{"compound": "CaSr2SbBr3", "space_group": "P4/mmm, no. 123", "system": "neutral Ca-site vacancy (VCa), supercell size: 28 atoms", "method": "DD-RSH-CAM", "remark": "doubtful", "total spin moment per cell [Bohr magnetons]": 2}
{"compound": "Pt3TaS4Se4", "space_group": "P3m1, no. 156", "system": "Br-on-S substitution (BrS) (site 4 of 4), 1 in every 12 substituted", "method": "HSE06+D3(BJ)", "substitutional energy [eV]": -0.03}
{"compound": "AuNiNb6", "space_group": "Pm-3, no. 200", "system": "Pt-on-Ni substitution (PtNi), 1 in every 4 substituted", "method": "DFT (r2SCAN)", "D(E) averaged from about 0.4 eV below to about 0.4 eV above EF [states/eV per atom]": 1.104}
{"compound": "CoAgAl2", "space_group": "I-4m2", "system": "(100) surface, 11.0 Å film", "method": "v2-sregTM", "workfunction [eV]": 4.09}
{"compound": "Pd5V2", "space_group": "C2/c, no. 15", "method": "PET-OMat-S (machine-learned potential)", "B0 [GPa]": 165}
{"compound": "Sn2MnY6 (10-10) surface", "space_group": "P-62m, no. 189", "system": "20.9 Å slab", "method": "hybrid DFT (HSE06)", "magnetization M [μB per atom]": 0.02}
{"compound": "InNb8 (110) surface", "space_group": "I4/mmm, no. 139", "system": "13.9 Å slab", "method": "hybrid DFT (HSE06)", "remark": "doubtful: it includes the strain energy of another functional's geometry", "surface energy σ [J/m2]": 2.69}
{"compound": "RhNb5Ta4 (101) surface", "space_group": "P4/mmm, no. 123", "system": "9.6 Å slab", "method": "DFT-PBEsol", "D(E) averaged from about 0.2 eV below to about 0.2 eV above EF [states/eV per atom]": 0.995}
{"compound": "CsH2PO4", "space_group": "Fdd2", "experiment": "CsH2PO4 (P21/m): volume 14.67 Å³/atom (diffraction)", "method": "SevenNet-l3i5 (machine-learned potential)", "volume [A^3/atom]": 15.4}
{"compound": "CoMnGe", "space_group": "P63/mmc, no. 194", "system": "vanadium-on-Mn substitution, doped with 16.7% vanadium", "method": "PBEsol+DMFT", "largest persistent d-electron local moment in the paramagnet [Bohr magnetons]": 2.826, "largest instantaneous d-shell moment m_inst [Bohr magnetons]": 3.146}
{"compound": "ZnNiIrSr (11-20) surface", "space_group": "R3m, no. 160", "system": "6.3 Å slab", "method": "hybrid DFT (HSE06)", "calculated E_gap [eV]": 0.00}
{"compound": "Cr2La2CSi2 (100) surface", "space_group": "I4/mmm, no. 139", "system": "6.0 Å slab", "method": "DFT (r2SCAN)", "remark": "doubtful", "workfunction [eV]": 3.08}
{"compound": "V3FeGaSe8", "space_group": "R3m", "system": "neutral Se vacancy (next to 1 Fe and 2 V), 26-atom cell, from the pure elements", "method": "PET-OMat-S (machine-learned potential)", "defect formation energy [eV]": 2.69}
{"compound": "Ir5Cr", "space_group": "Cmmm, no. 65", "system": "W-on-Cr substitution (WCr), 1 in every 6 substituted", "method": "PBEsol+DMFT", "largest persistent d-electron local moment in the paramagnet [Bohr magnetons]": 0.730, "largest instantaneous d-shell moment m_inst [Bohr magnetons]": 2.146}
{"compound": "ZnTe (100) surface", "space_group": "P42/mnm, no. 136", "system": "7.4 Å slab", "experiment": "ZnTe (F-43m): electron affinity 3.53 eV", "method": "vdW-DF2", "electron affinity (EA) [eV]": 4.91}
{"compound": "CsMo3Te3", "system": "(10-10) film, about 9 Å thick, with Na for the outermost Cs", "method": "DFT (r2SCAN)", "remark": "doubtful", "workfunction [eV]": 3.93}
{"compound": "PtNa2S2", "space_group": "Immm, no. 71", "method": "r2SCAN+D3(BJ)-ATM", "hole effective mass (harmonic mean over directions) [m_e]": 1.112}
{"compound": "Ba2IrGaN", "space_group": "P4/mmm", "system": "bismuth atom occupying an iridium lattice site, on 1 of 6 sublattice sites", "method": "BLYP", "D(E) averaged from about 0.4 eV below to about 0.4 eV above EF [states/eV per atom]": 0.635}
{"compound": "Zn6AuPt2", "space_group": "C2/m, no. 12", "system": "Ag-on-Zn substitution (AgZn) (next to 3 Au, 4 Pt and 5 Zn), 1 in every 24 substituted", "method": "DFT (r2SCAN)", "unit cell dimension a [Å]": 8.522, "unit-cell edge length b [Å]": 3.882, "c [Å]": 8.259, "average distance from the dopant site to its 12 nearest neighbors [Å]": 2.797, "relative change in volume per atom [%]": 0.878}
{"compound": "moncheite (PtTe2)", "method": "SCAN+rVV10", "D(E) averaged from about 0.4 eV below to about 0.4 eV above EF [states/eV per atom]": 0.359}
{"compound": "CuSrO4", "space_group": "P-1, no. 2", "method": "DFT (r2SCAN)", "remark": "doubtful", "hole effective mass (harmonic mean over directions) [m_e]": 3.502}
{"compound": "ZrHf6CN6", "space_group": "R3m, no. 160", "method": "OFR2", "D(E) averaged from about 0.4 eV below to about 0.4 eV above EF [states/eV per atom]": 0.289}
{"compound": "Rh8Sn", "space_group": "I4/mmm", "method": "AM05", "calculated E_gap [eV]": 0.00}
{"compound": "FeNiTe", "system": "Mn substituting for Fe in a sheet, 1 in 8", "method": "DFT (LDA)", "workfunction [eV]": 4.11}
{"compound": "Na5AuBrCl3", "space_group": "Cm", "method": "DFT-PBEsol", "volume [A^3/atom]": 23.6}
{"compound": "NiWTi2 (110) surface", "space_group": "P4/mmm, no. 123", "system": "10.9 Å slab", "method": "DFT-PBEsol", "workfunction [eV]": 4.44}
{"compound": "RuPd2NiGe2", "space_group": "P42/nmc", "method": "PET-OMat-S (machine-learned potential)", "lowest zone-center optical phonon frequency (negative if imaginary) [1/cm]": 32.54}
{"compound": "GaInP2", "space_group": "R3m, no. 160", "system": "neutral P antisite on the In site (PIn) (site 1 of 4), supercell size: 48 atoms", "method": "DFT-PBEsol", "calculated E_gap (HOMO-LUMO) [eV]": 0.000}
{"compound": "CaIr2O6", "space_group": "P-31m", "method": "DFT-PBEsol", "D(E) averaged from about 0.2 eV below to about 0.2 eV above EF [states/eV per atom]": 0.737, "spin polarization near EF [%]": 58.25, "largest local magnetic moment (spin contribution) [Bohr magnetons]": 0.459}
{"compound": "MnIr2Co", "space_group": "I-4m2", "system": "(100) surface, 3.6 Å film", "method": "DFT (r2SCAN)", "D(E) averaged from about 0.2 eV below to about 0.2 eV above EF [states/eV per atom]": 0.880, "spin polarization near EF [%]": -24.98, "largest local magnetic moment (spin contribution) [Bohr magnetons]": 4.106}
{"compound": "IrCr4Mo", "space_group": "F-43m, no. 216", "system": "neutral Ir antisite on the Cr site (IrCr), 24-atom supercell, elemental reference states", "method": "SCAN", "remark": "doubtful: it includes the strain energy of another functional's geometry", "defect formation energy [eV]": -0.57}
{"compound": "CsVS3", "space_group": "P-1", "system": "(100) surface, 10.3 Å film", "method": "PBEsol+DMFT", "largest persistent d-electron local moment in the paramagnet [Bohr magnetons]": 0.891, "largest instantaneous d-shell moment m_inst [Bohr magnetons]": 1.921}